DFT results

disodium hexatitanate [C2/m, monoclinic]; r²SCAN+rVV10; E<sub>form</sub>: -3.20 eV atom⁻¹ [experiment: formation enthalpy = -6320 kJ/mol (powder, 298.15 K, hydrofluoric acid solution calorimetry)]
Mg<sub>2</sub>ZnAs<sub>2</sub> [P3m1, trigonal], pair: Mg Zn; a learned potential; minimum MLIP antisite pair formation energy (cells relaxed with the MLIP, not with DFT): 0.09 eV; MLIP energy of the most stable alternative ordering relative to the crystal (smallest cells, or any cell if clearly below the crystal, relaxed with the MLIP but not DFT): 92 meV per atom
ZnGa<sub>4</sub>As<sub>4</sub>S [R3m, rhombohedral], carriers: electrons; HSE06; minimum eigenvalue of the electron effective mass tensor at the HSE06 level: 0.10 m0; HSE06 conduction-band effective mass in the heavy-mass direction: 0.10 m0; assured m*<sub>DOS</sub>,e (HSE06): 0.09 m0; electron complexity factor (HSE06): 0.9; assured electron complexity factor (HSE06): 0.9; min[E<sub>CB2</sub>(k) − E<sub>CB1</sub>(k)] for k near the CBM (HSE06): 0.14 eV
WRh<sub>5</sub> [Cmcm, orthorhombic]; r2SCAN; bulk elastic modulus: 299 GPa
silver tetrathiotungstate [I-42m, tetragonal]; PBEsol, with HSE06's band energies; share of electron resistivity from LA and TA phonon scattering (nearest 5%): 35 %; electron momentum scattering time: 55 fs; best-axis electron mobility from a full-matrix-element calculation: 200 cm²/(V s); n-type Seebeck coefficient magnitude predicted by that model for 10¹⁸ carriers/cm³: 390 μV K⁻¹; conduction-band density-of-states mass from the HSE06 band structure: 0.75 m0; electron mobility μ<sub>e</sub> parallel to the basal plane: 200 cm²/(V s)
Al4SiC4 [Pnma]; r2SCAN; mass density: 3.04 g/cm³; energy above the lowest-energy combination of other phases: 32 meV per atom; atomization energy per atom: 5.70 eV atom⁻¹ [experiment: Al4SiC4 (hexagonal, P63mc): density = 3.03 g/cm³]
Tl2S [P31m]; vdW-DF-cx; volume per atom: 28.6 Å^3/atom [experiment: Tl2S (R3): volume = 28.91 Å³/atom (diffraction)]
Fe8Co2Ga [C2/m]; phonons alone in PBEsol, with the spins held in order, at 300 K; electron-phonon resistivity ρ<sub>e</sub>-ph at T = 300 K: 6.79 μΩ-cm; phonon-limited electron MFP at 300 K: 24.6 nm